Calculated properties

crystal; symmetry; case; method; calculated energy band gap [eV]; observed
LaCr2Ge2C; No. 123; -; LDA+SOC; 0.0; -
Pb3Hg2Se3Te2; Cm; on the lattice of Cd3Hg2Se3Te2; GW (G0W0@PBEsol); 0.9; -
Cd2Zn4S3Se3; No. 156; +0.5% biaxial strain in the (10-10) plane; mTASK; 2.4; -
BaTiO3; No. 38; -; HSE06; 3.8; BaTiO3 (tetragonal, P4mm): band gap 3.3 eV
Zn4Si3GeN8; P1; at 3 GPa; HSE06; 4.7; -
CaPd2SiAs; No. 42; -; HISS; 0.0; -
TaNb3Ni2; Amm2; -2.4% biaxial strain in the (100) plane, other dimensions held; HISS; 0.0; -
YAlC; No. 63; -; AM05; 0.0; -
γ-GaSe; -; +0.8% uniaxial strain along [11-20]; PBE0; 2.4; unstrained GaSe (R3m): band gap 2.1 eV (Photoluminescence)
RbNaSn2Cl6; No. 146; on the lattice of KNaSn2Cl6; SG4; 3.0; -
Cd5HgSe4Te2; No. 156; -; HSE06; 0.6; -
MgZn3S3Te; No. 156; -; GW (G0W0@HSE06); 2.0; -
RbBe2F5; No. 5; +3% shear strain between [010] and [100]; PBEsol0; 10.3; -
NaLi3Be2S4; No. 8; at 4 GPa; DSH; 6.0; -
ZrS2; No. 186; +3% uniaxial strain along [11-20], other dimensions held; HSE06+D3; 2.0; unstrained ZrS2 (phase not stated): band gap 1.7 eV (bulk)
Rb2GeSeTe; P21/m; on the lattice of K2GeSeTe; r²SCAN; 1.0; -
BaTaO3; P4/mmm; -; HSE06; 0.0; -
AgSn; P2/m; -; PBEsol; 0.0; -
Al3BiSb2O6; No. 12; -; HSE06; 0.0; -
NiAgCu2; No. 119; -; r²SCAN; 0.0; -
YScIn2N4; No. 119; +4.5% biaxial strain in the (001) plane, other dimensions held; TPSS; 0.9; -
SrO; No. 194; started as wurtzite; QSGW; 5.6; SrO (NaCl type, Fm-3m): band gap 6.0 eV (approximate)
Lu3NbO7; No. 63; on the lattice of La3NbO7; HSE06; 4.2; unstrained Lu3NbO7 (alloy, Fm-3m): band gap 3.8 eV (absorption edge in optical transmission)
Hf2Ti2N4SO; No. 38; -; r²SCAN; 0.9; -